Computed values

crystal	symmetry	theory	result	observed
Tl3PS4	Pnma	r²SCAN+D4	unit-cell edge length a 8.833 angstrom; b-axis length 10.912 angstrom; cell length c 9.076 angstrom	a = 8.733, b = 10.849, c = 8.959 Å (diffraction, on the paper's own axes)
TlSe-type TlInTe2	-	HSE06	unit-cell edge length a 8.648 angstrom; cell length c 7.277 angstrom	a = 8.494 Å
Bi2I4O13	P212121	revPBE+D3	unit-cell edge length a 5.741 angstrom; b-axis length 12.439 angstrom; cell length c 17.038 angstrom	a = 5.683, b = 12.394, c = 16.849 Å (163 K, diffraction, on the paper's own axes)
orthorhombic perovskite SmScO3	-	PBE	unit-cell edge length a 5.803 angstrom; b-axis length 8.034 angstrom; cell length c 5.545 angstrom	a = 5.759, b = 7.963, c = 5.528 Å (orthorhombic perovskite, Pnma setting, powder X-ray diffraction, on the paper's own axes)